Calculated properties

triclinic ordered SrHf₀.₇₅Ti₀.₂₅O₃ (space group P1̄, No. 2)
functional: r2SCAN
high-frequency dielectric constant ε∞ (r2SCAN): 4.41

La3Ni4Si4 (space group Immm), (015) surface, no spin
functional: PBEsol
remark: perhaps lowered by a distortion
surface energy: 1.32 J/m^2

wurtzite-kesterite Ag₂ZnSiS₄(032) slab
functional: r2SCAN
remark: perhaps lowered by a distortion
surface energy: 0.36 J/m^2

Y3Te2 (space group P-3m1)
functional: r2SCAN+rVV10
remark: the magnetic order is undecided
magnetic moment per atom: 0.11 μ_B/atom

tetragonal Co₂MnGa (space group P4/mmm, No. 123)
functional: r2SCAN
theoretical band-gap energy: 0.00 eV
experiment: Co2MnGa (L2_1 full Heusler, Fm-3m): band gap = 0 eV (metallic, no gap)

UIrSi (space group Pnma)
functional: r2SCAN+rVV10
crystallographic density Dx: 13.99 g/cc
decomposition energy (negative if stable): 7 meV/atom
cohesion energy: 6.95 eV atom⁻¹
electronic density of states at the Fermi level N(EF): 0.44 per eV per atom

hexagonal YFe₂ (space group P6₃/mmc, No. 194)
functional: r2SCAN
bulk modulus B0: 83 GPa

triclinic Sc₁₇Mo₃TcO₃₆ (space group P1, No. 1)
functional: r2SCAN
remark: the magnetic order is undecided
magnetic moment per atom: 0.00 μ_B/atom

orthorhombic HoAsSe (space group Pnma, No. 62)
functional: r2SCAN+rVV10
modulus of rigidity: 57 GPa
modulus of elasticity: 139 GPa

SrIr2B2 (space group Fddd)
functional: r2SCAN
bulk modulus B0: 178 GPa

NaSrBO3 (space group P21/c)
functional: r2SCAN
atomic volume: 12.1 Å³ per atom

SrCaMgP2 (space group Cmc21)
functional: r2SCAN+rVV10
magnetic moment per atom: 0.00 μ_B/atom